DFT results

GaRu2Al [Fm-3m], same cell size and shape as GaNi2Al; PBEsol; bulk modulus 375 GPa
zincblende MgS; PBEsol; bulk modulus 58 GPa; vs lab value: MgS (Fm-3m): bulk modulus 78.9 GPa (powder, high-pressure equation of state)
HfGeO4 [Cmmm]; PBE; bulk modulus 208 GPa; vs lab value: HfGeO4 (I41/a): bulk modulus 242 GPa
Ga2AlP2As [P3m1], same cell size and shape as In2AlP2As; PBEsol; bulk modulus 37 GPa
TaNbC2 [P4/mmm]; optB86b-vdW; bulk modulus 321 GPa
CsKAgSbCl6 [P42/mmc]; PET-OMat-S (machine-learned potential); bulk modulus 21 GPa
NiZnGa2 [P-3m1]; PET-OMat-S (machine-learned potential); bulk modulus 39 GPa
Sc5GaN6 [C2/m]; PET-OMat-S (machine-learned potential); bulk modulus 192 GPa
Al2GaP2As [P3m1]; PBEsol; bulk modulus 81 GPa
PdSi [P213]; PET-MAD-S 1.6 (machine-learned potential); bulk modulus 148 GPa
Sn2PbSi5 [P-42m], same cell size and shape as Sn2GeSi5; SevenNet-0 (machine-learned potential); bulk modulus 85 GPa
Mg4Sn3SiP8 [P3m1]; PBE; bulk modulus 53 GPa
ZrTiCl8 [P2]; PET-OMAD-S+D3(BJ) (machine-learned potential); bulk modulus 15 GPa
Fe2CoPd [P4/mmm]; PET-OMat-S (machine-learned potential); bulk modulus 147 GPa
α-CsPbI3 [Pm-3m]; PET-OMat-S (machine-learned potential); bulk modulus 15 GPa; vs lab value: CsPbI3 (orthorhombic Pnma): bulk modulus 27.7 GPa (298 K, synchrotron XRD)
cubic GeSe; LDA; bulk modulus 70 GPa; vs lab value: GeSe (Pnma): bulk modulus 37.9 GPa